compound, space group, case, functional, remark, volume [Å^3/atom], measured
C6Cl6, P21/c, -, r2SCAN+D3(BJ), -, 18.9, -
PtAg, R-3m, under an applied pressure of 5 GPa, DFT (PBEsol), -, 15.2, -
Au2SnBi, Cm, -, DFT (PBEsol), -, 23.8, -
HfZr4CN4, R3m, -, DFT (r2SCAN), -, 12.2, -
In2AlBP4, Amm2, -, TPSS, -, 20.7, -
Ti5Pb, Cmmm, +0.5% biaxial strain in the (001) plane, PET-OMat-S (machine-learned potential), -, 18.4, -
Mg5Y, C2/m, -, DFT (PBEsol), -, 24.1, -
CoAg4Cu3, P3m1, -1.5% (10-10) biaxial strain, MACE-MPA-0 (machine-learned potential), -, 14.9, -
HfScIr2, P4/mmm, -, DFT (PBEsol), -, 16.8, -
tetragonal perovskite KMnF3, I4/mcm, -, DFT (LDA), not the ground state, 13.7, "KMnF3 (Pm-3m): volume 14.70 Å³/atom (298 K, diffraction)"
Cu3Bi, I4/mmm, -, PET-OMat-S (machine-learned potential), -, 16.2, -
C6H6N4O2, P-1, -3% (001) biaxial strain, PET-OMAD-S+D3(BJ) (machine-learned potential), -, 8.6, "unstrained C6H6N4O2 (P-1): volume 9.31 Å³/atom (153 K, diffraction)"